Within r2SCAN meta-GGA, InKSe2 [I4/mcm, no. 140] is found to have a magnetization M of 0.00 μB/atom.

Zn2SbN3 (zinc antimony nitride) [C2/m, no. 12] was studied in r2SCAN+rVV10, where its K_0 equals 183 GPa.

Within r2SCAN meta-GGA, InO12Sn3Tl3 [P-1, no. 2] is found to have a shear modulus μ of 56 GPa and a Young's modulus of 150 GPa.

A (100) slab of Al2Ni10Y5 [Imm2, no. 44] (treated as non-magnetic) was studied in r2SCAN meta-GGA, where its surface energy per unit area equals 1.66 J m⁻².

Within r2SCAN meta-GGA, a (100) slab of C3GaNSi3 [Pmm2, no. 25] is found to have a surface energy per unit area of 3.19 J m⁻².

Co15F16O24Te8V [P1, no. 1] was studied in r2SCAN+U, where its shear modulus μ equals 43 GPa and its Young's modulus equals 111 GPa.

PbBiCrO4 [P42/m] was studied in r2SCAN meta-GGA, where its formation enthalpy equals -1.68 eV atom⁻¹.

O9V5 [P-1, no. 2] was studied in r2SCAN meta-GGA, where its magnetization M equals 0.00 μB/atom.

ordered inverse spinel Mg2MnO4 was studied in r2SCANh (remark: the magnetic order is undecided), where its largest atomic magnetic moment equals 2.56 μB, its magnetic polarization J equals 0.00 T and its energy of the lowest non-ferromagnetic order relative to the ferromagnetic state equals -1 meV per magnetic atom.

Within r2SCAN+rVV10, Cr3O5 [Cmcm] is found to have a density ρ of 4.62 g/cm3, an energy above the convex hull of competing phases of 66 meV/atom, a crystal binding energy relative to isolated atoms of 5.52 eV atom⁻¹ and a density of states at the Fermi level of 0.60 per eV per atom.

Na2Si4O9 (sodium tetrasilicate) [P-1, no. 2] was studied in r2SCAN+rVV10 (remark: with most of the surface rearranged), where its crystal elongation from the Wulff construction equals 1.23, its flatness of the equilibrium crystal shape equals 1.95, its Wulff area ratio A_{hkl}/A_total for the dominant form equals 28 %, its mean surface energy of the equilibrium morphology equals 0.79 J m⁻², its E_f of a 5 nm nanoparticle equals -2.735 eV atom⁻¹ and its Wulff crystal sphericity equals 0.81.

CsAu [Fm-3m] was studied in r2SCAN+rVV10, where its calculated VBM–CBM gap equals 2.15 eV. Experiment gives CsAu (Pm-3m) a band gap of 2.5 eV.

Within r2SCAN+U, Ni5O7Si [C2/m, no. 12] is found to have a formation enthalpy of -1.64 eV atom⁻¹.

Ca6KO17V4 [R-3m, no. 166] was studied in r2SCAN+U, where its V/N equals 14.3 Å³/atom.

Within r2SCAN meta-GGA, Mn3Si5 [P-4n2, no. 118] is found to have a formation enthalpy of -0.21 eV atom⁻¹.

Hf4Sc18Zn41 [P3, no. 143] was studied in r2SCAN meta-GGA, where its formation enthalpy equals -0.36 eV atom⁻¹.